Calculated properties

At the DFT (r2SCAN) level, orthorhombic Mn₃BC [Cmcm] shows a largest site-resolved magnetic moment of 2.56 μ_B, a saturation magnetization of 1.79 T, a modulus of the electron spin polarization P(E_F) of 28 % and a ferromagnetic stabilization energy relative to the lowest competing magnetic order of 38.2 meV per magnetic atom. According to hybrid DFT (HSE06), triclinic Na₄Ni₅O₁₀ [P1̄] has a largest site-resolved magnetic moment of 1.69 μ_B, a saturation magnetization of 0.00 T and a ferromagnetic stabilization energy relative to the lowest competing magnetic order of -3 meV per magnetic atom. According to r2SCAN+rVV10, monoclinic Co₃Ag₃Sb₄ [P2₁/m] has a largest site-resolved magnetic moment of 0.57 μ_B, a saturation magnetization of 0.00 T, a modulus of the electron spin polarization P(E_F) of 0.00 % and a ferromagnetic stabilization energy relative to the lowest competing magnetic order of -4 meV per magnetic atom. At the DFT (r2SCAN) level, orthorhombic LiCuVO₄ shows a largest site-resolved magnetic moment of 0.67 μ_B, a saturation magnetization of 0.00 T and a ferromagnetic stabilization energy relative to the lowest competing magnetic order of -4 meV per magnetic atom. Experiment gives it an ordered moment of 0.31 μB (orthorhombically distorted inverse spinel, single crystal, for Cu, elastic neutron diffraction) and a saturation moment per atom of 0.1643 μB (single crystal, in a saturating field, along c, 1.3 K, pulsed-field magnetisation).